We ran rSCAN on In6Al11GaN18 (P31m) and found that its calculated largest spacing between adjacent energy levels near the Fermi level is 0.853 eV and its calculated electronic gap between occupied and empty levels is 0.853 eV.
When FeB-type HfSi is calculated with rVV10, the density of states within about 0.2 eV of the Fermi energy is 0.230 states/eV per atom.
When Mg$_\text{Li}$ in LiPd$_{7}$ (No. 225) (1 in 4) is calculated with r2SCAN meta-GGA (remark: doubtful), the substitution energy E$_{sub}$ is -0.8 eV.
We ran GGA-PBEsol on Cd$_{4}$S$_{3}$Te$_{3}$Zn$_{2}$ (No. 5) and found that its average distance from Te to its 4 nearest neighbors is 2.713 Å and its average distance from S to its 4 nearest neighbors is 2.502 Å.
When Ti$_\text{Ta}$ (q = 0) in Si$_{4}$TaTi (No. 22) (36-atom cell) is calculated with r2SCAN meta-GGA, the density of states within about 0.4 eV of the Fermi energy is 0.259 states/eV per atom.
We ran PET-MAD-S 1.6 (machine-learned potential) on ordered ZrGe$_{0.5}$Si$_{1.5}$N$_{4}$ (No. 6) (remark: doubtful: the cell and its end members may not have kept one structure) and found that its energy of mixing ΔE$_{mix}$ (reference states: Ge$_{3}$Si$_{3}$N$_{8}$ and Zr$_{3}$Si$_{3}$N$_{8}$, both in space group Pm) is -10.94 meV atom⁻¹.
When Al$_\text{Si}$ (next to 4 Si) in GeSi$_{2}$ (No. 156) (1 in 16) is calculated with r2SCAN meta-GGA (remark: doubtful), the net μ$_{spin}$ per cell is 0.218 μB and the maximum site-projected spin moment is 0.012 μB.
When a two-dimensional (2D) nanosheet of S$_{2}$Ta (No. 166) (2 layers) is calculated with vdW-DF-cx, the work function Φ is 5.2 eV. In experiments on S2Ta (P63/mmc), the work function is 5.6 eV.
When L12 Fe$_{3}$Ni is calculated with GGA-PBEsol, the volume is 11 Å3/atom.
When B$_\text{C}$ (site 1 of 2) in graphite (C) (No. 194) (under +3% of biaxial strain in the (0001) plane, 1 in 48) is calculated with rVV10, the calculated electronic gap between occupied and empty levels is 0.000 eV.
When Ag$_{4}$Te$_{3}$ (No. 166) is calculated with r2SCAN meta-GGA, the E$_{form}$ is 0.0 eV/atom.
When Vac$_\text{O}$ (q = 0) in rocksalt BaO (32-atom cell, Ba-rich) is calculated with PBE+D4 (remark: doubtful: it includes the strain energy of another functional's geometry), the ΔE$_{f}$ is 0.7 eV.
When cubic F$_{2}$Sr (No. 225) is calculated with PBEsol+D3(BJ), the volume is 16 Å3/atom. When it is measured, the volume is 16.26 Å³/atom (diffraction).
We ran r2SCAN meta-GGA on the (110) facet of 3C-AlN (4.6 Å film) and found that its calculated direct gap E$_{g}$,dir is 2.717 eV. Experimentally, AlN (F-43m) has a smallest direct gap of 5.93 eV (film, spectroscopic ellipsometry).
We ran GGA-PBE on the (11-20) surface of HfSiC2 (R3m) (5.0 Å film) and found that its mean NN distance is 1.934 Å, its slab thickness between the outermost nuclei is 3.568 Å and its smallest interatomic separation is 1.815 Å.
We ran GGA-PBEsol on ordered Ta$_{0.5}$Nb$_{0.5}$Te$_{2}$Se$_{2}$ (No. 3) and found that its average distance from Te to its 5 nearest neighbors is 2.968 Å and its average distance from Se to its 5 nearest neighbors is 2.860 Å.
We ran PBE+D3 on the (11-20) surface of CaCd2As2 (P-3m1) (8.9 Å film) and found that its ionization potential is 4.3 eV.
When Vac$_\text{Sn}$ (q = 0) (next to 3 S and 3 Te) in ordered SnS$_{1.5}$Te$_{0.5}$ (No. 156) (24-atom cell) is calculated with r2SCAN+rVV10, the density of states within about 0.4 eV of the Fermi energy is 0.139 states/eV per atom.
We ran GGA-PBEsol on MgCd2Te3 (Imm2) and found that its cell length a is 4.584 Å, its lattice parameter b is 13.74 Å and its c is 6.463 Å.
When Ba$_{2}$O$_{5}$S (No. 12) is calculated with SevenNet-l3i5 (machine-learned potential), the E$_{form}$ is -2.3 eV/atom.
We ran PET-OMAD-S (machine-learned potential) on Ge$_{2}$Hf$_{3}$ (No. 127) and found that its volume is 18 Å3/atom.
We ran r2SCAN meta-GGA on a neutral Se vacancy (4-fold site) in a sheet of Bi2OSe2 (20-atom cell) (remark: doubtful) and found that its ionization potential is 5.2 eV.
We ran GGA-PBE on B$_{2}$CHg$_{3}$Ru$_{9}$ (No. 164) and found that its density of states within about 0.4 eV of the Fermi energy is 1.092 states/eV per atom, its spin polarization near the Fermi level is -17.07 %, its maximum site-projected spin moment is 0.546 μB and its energy of mixing ΔE$_{mix}$ (reference states: Ru$_{3}$HgC and Ru$_{3}$HgB, both in space group Pm$\bar{3}$m) is 1.131 meV atom⁻¹.
When a two-dimensional (2D) nanosheet of SeTeTi (No. 156) (2 layers) is calculated with PBE+rVV10L, the density of states within about 0.2 eV of the Fermi energy is 0.430 states/eV per atom.